When δ-gallium selenide(0001) in #186 is calculated with r²SCAN+rVV10, the surface formation energy is 0.13 J m⁻².
When Ti2CrB6 in P6/mmm is calculated with r²SCAN, the bulk modulus B0 is 249 GPa.
When V2O5 in Cmcm is calculated with r²SCAN+U, the atomic volume is 14.8 Å3/atom. When V2O5 (Pmmn) is measured, the volume is 12.65 Å³/atom (diffraction).
We ran r²SCAN on CaIrB in #62 and found that its bulk modulus B0 is 75 GPa.